{"formula": "AcLiS2", "sg": "P2_1/c, #14", "xc": "r²SCAN+rVV10", "atomic volume [Å³/atom]": 23.4}
{"formula": "(110) InPd3Sb2 surface", "sg": "Cmcm, #63", "xc": "DFT-r2SCAN", "meta-GGA (r2SCAN) adsorption energy for *H [eV]": -0.28, "CO adsorption energy using the regularized-restored SCAN (r²SCAN) functional [eV]": -1.04, "E_ads(H) − E_ads(CO) (r²SCAN) [eV]": 0.76}
{"formula": "B2 ScIr", "sg": "Pm-3m", "xc": "DFT-r2SCAN", "atomic volume [Å³/atom]": 16.6, "lab value": "volume 16.48 Å³/atom (diffraction)"}
{"formula": "(114) AlGa2Ti4Ge5 surface", "sg": "I-4m2, #119", "xc": "DFT-PBEsol", "surface energy σ [J/m2]": 1.61}
{"formula": "Pd5Au7", "sg": "C2/m", "xc": "RPBE", "remark": "on (001)", "EDL capacitance calculated with the RPBE functional [μF/cm²]": 13.5, "potential of zero charge (RPBE) [V]": 0.43}
{"formula": "HgCd2S3", "sg": "Cc", "xc": "HSEsol", "net magnetization [Bohr magnetons per atom]": 0.00}
{"formula": "ScZn4Ba3LiSi4TeO20", "sg": "C2, #5", "xc": "a hybrid's calculation of manganese's light (HSE06 ΔSCF on r²SCAN+U's structure, scaled to measurement)", "emission energy Eem of Mn²⁺ [eV]": 2.086}
{"formula": "Th2K2Se5", "sg": "Cmce, #64", "xc": "r²SCAN+rVV10", "net magnetization [Bohr magnetons per atom]": 0.00}